With r2SCAN+D3(BJ), we obtain for PdNb2Se6 in C2/m a mean atomic volume of 22 Å³/atom.

Calculations on MgTi3O6 in R-3 with r2SCAN+rVV10 yield a mean atomic volume of 11 Å³/atom.

Calculations on Zr2I4BrCl in #6 with rev-vdW-DF2 yield a mean atomic volume of 35 Å³/atom.

With GGA-PBEsol, we obtain for Cd3MgS3Se in Pmm2 a mean atomic volume of 25 Å³/atom.

Calculations on Co2NiCu3 in #156 with r²SCAN yield a mean atomic volume of 11 Å³/atom.

Calculations on Nb2VCr in #5 with GGA-PBEsol yield a mean atomic volume of 15 Å³/atom.

With GGA-PBEsol, we obtain for Fe3RuZn12 in #38 (remark: not the ground state) a mean atomic volume of 13 Å³/atom.

Calculations on LaYPo2 in #123 with PET-MAD-S 1.6 (machine-learned potential) yield a mean atomic volume of 34 Å³/atom.

Calculations on CaCu2AsP in #156 with MACE-MPA-0 (machine-learned potential) yield a mean atomic volume of 19 Å³/atom.

Calculations on Y2ScH3I6 in Cm with rVV10 yield a mean atomic volume of 26 Å³/atom.

Calculations on HfZr7Fe2Ni2As4 in #8 with r²SCAN yield a mean atomic volume of 18 Å³/atom.

With r²SCAN, we obtain for Mn2IrCo2NiGa2 in #115 a mean atomic volume of 12 Å³/atom.

With MACE-MPA-0 (machine-learned potential), we obtain for Ta2Pb2Se3S in #8 a mean atomic volume of 24 Å³/atom.

Calculations on HfZr3SiN2 in C2 with PET-MAD-S 1.6 (machine-learned potential) yield a mean atomic volume of 16 Å³/atom.

Calculations on Pt2Pd7 in #189 with GGA-PBEsol yield a mean atomic volume of 15 Å³/atom.

Calculations on SrAuBi in P-6m2 with r2SCAN+D3(BJ)-ATM yield a mean atomic volume of 30 Å³/atom. Measurements on SrAuBi (P63/mmc) find a volume of 28.80 Å³/atom (diffraction).

Calculations on Fr3HBrF in #12 with GGA-PBEsol yield a mean atomic volume of 37 Å³/atom.

Calculations on HfTa5Ir10 in #10 with r²SCAN yield a mean atomic volume of 16 Å³/atom.

Calculations on Na2Fe2OSe2 in #139 with PET-OMat-S (machine-learned potential) yield a mean atomic volume of 19 Å³/atom.

With r²SCAN, we obtain for TiRh2Al in #139 a mean atomic volume of 14 Å³/atom.

With GGA-PBEsol, we obtain for NbPtSi2 in #129 a mean atomic volume of 15 Å³/atom.

Calculations on CdHg2Se3 in #9 with Stillinger-Weber (force field) yield a mean atomic volume of 28 Å³/atom.

Calculations on Cd2Ge2PAs3 in #5 with GGA-PBEsol yield a mean atomic volume of 24 Å³/atom.

With r²SCAN, we obtain for CuAgB2C8N8 in #216 a mean atomic volume of 17 Å³/atom.

With DFT-LDA, we obtain for BaSrCa4P2Sb2 in #107 a mean atomic volume of 34 Å³/atom.

Calculations on Zn3Si2GeC3S3 in #157 with PET-OMat-S (machine-learned potential) yield a mean atomic volume of 15 Å³/atom.

With GGA-PBEsol, we obtain for SnSi2Ge3 in #12 a mean atomic volume of 24 Å³/atom.

With HSE, we obtain for CsK3NiO4 in #8 a mean atomic volume of 20 Å³/atom.

Calculations on Sr2AgPdNi8 in #187 with r²SCAN yield a mean atomic volume of 15 Å³/atom.

With r2SCAN+SOC, we obtain for La2AgCu in #123 a mean atomic volume of 26 Å³/atom.

With MACE-MPA-0 (machine-learned potential), we obtain for AuCu2 in #141 a mean atomic volume of 14 Å³/atom.

Calculations on CaAgF3 in #161 with HSE yield a mean atomic volume of 16 Å³/atom.